Computed values

- orthorhombic K<sub>2</sub>BeS<sub>2</sub> in Ibam, orthorhombic: HSE calculated band-gap energy 4.43 eV
- AgF in F-43m: HSE calculated band-gap energy 1.89 eV; vs expt.: AgF (rocksalt, Fm-3m): band gap 2.8 eV (indirect)
- tetragonal ordered InAs<sub>0.25</sub>P<sub>0.75</sub> in I-42m, tetragonal: HSE calculated band-gap energy 1.10 eV
- V<sub>2</sub>AlC MAX phase: MS2 calculated band-gap energy 0.00 eV; vs expt.: band gap 0 eV (MAX phase, a metal, no gap)
- cubic Ta<sub>6</sub>Cu<sub>8</sub>Be<sub>15</sub> in Fm-3m, cubic: r²SCAN calculated band-gap energy 0.00 eV
- triclinic SiAsS in P-1, triclinic: vdW-DF3-opt2 calculated band-gap energy 1.31 eV
- monoclinic Al<sub>2</sub>Te<sub>3</sub> in Cc, monoclinic: G0W0 with spin-orbit coupling calculated band-gap energy 2.52 eV; vs expt.: Al2Te3 (phase not stated): band gap 2.5 eV
- trirutile Ta<sub>2</sub>VO<sub>6</sub>: r2SCAN+rVV10 calculated band-gap energy 0.49 eV
- rhombohedral Rb<sub>2</sub>Ca(TeO<sub>3</sub>)<sub>2</sub> in R-3m, rhombohedral: HSE calculated band-gap energy 4.95 eV
- monoclinic ordered LiTe<sub>0.5</sub>S<sub>1.5</sub> in P2<sub>1</sub>/c, monoclinic: HSE calculated band-gap energy 1.61 eV; vs expt.: optical gap 1.95 eV (at an unstated temperature, from the optical absorption spectrum)
- Tl2HgSnTe4 in I-42m: HSE calculated band-gap energy 0.76 eV
- orthorhombic LaO(NO<sub>3</sub>) in Pmmn, orthorhombic: G0W0 with spin-orbit coupling calculated band-gap energy 5.45 eV